[PET-OMat-S (machine-learned potential)] CoPd (P6̄m2): V/N = 13.4 A^3/atom
[DFT-PBEsol] Cd₂GeO₆Sn (R3), external pressure of 4 GPa: V/N = 11.8 A^3/atom
[PET-OMat-S (machine-learned potential)] As₂W (C2/m), -1.6% (010) biaxial strain: V/N = 17.1 A^3/atom
[DFT-PBEsol] Cl₃CoNa (Cmcm), -0.8% (001) biaxial strain: V/N = 18.9 A^3/atom
[DFT-PBEsol] O₆Pb₂TiZr (P4mm): V/N = 13.5 A^3/atom
[MACE-MPA-0+D3(BJ) (machine-learned potential)] N₁₁Si₆Y₃ (P4bm), +3% (001) biaxial strain: V/N = 12.3 A^3/atom
[DFT-PBE] FeSi₂Tb₂ (C2/m): V/N = 19.1 A^3/atom [measured: volume 19.24 Å³/atom (diffraction)]
[DFT-PBE] Ni3ZnN (Pm-3m): V/N = 10.7 A^3/atom